Experiment gives Te (P3121) a highest zone-centre phonon of 140 cm⁻¹ (trigonal, 300 K, Raman scattering). Within DFT (PBEsol), Te (P3121) (remark: doubtful: it relaxed to a cell whose proportions differ from the given one's by over 8%; without LO-TO splitting) is found to have a highest Γ-point phonon frequency of 126 cm⁻¹.
PtGe2 (Pnnm, No. 58) was studied in r2SCAN meta-GGA (remark: without LO-TO splitting), where its highest Γ-point phonon frequency equals 253 cm⁻¹.
Al2Se5 (I4/m, No. 87) (+1% (001) biaxial strain) was studied in PBEsol+D3(BJ)-ATM (remark: without LO-TO splitting), where its highest Γ-point phonon frequency equals 406 cm⁻¹.
CaInO6I (P312) was studied in GAM (remark: without LO-TO splitting), where its highest Γ-point phonon frequency equals 679 cm⁻¹.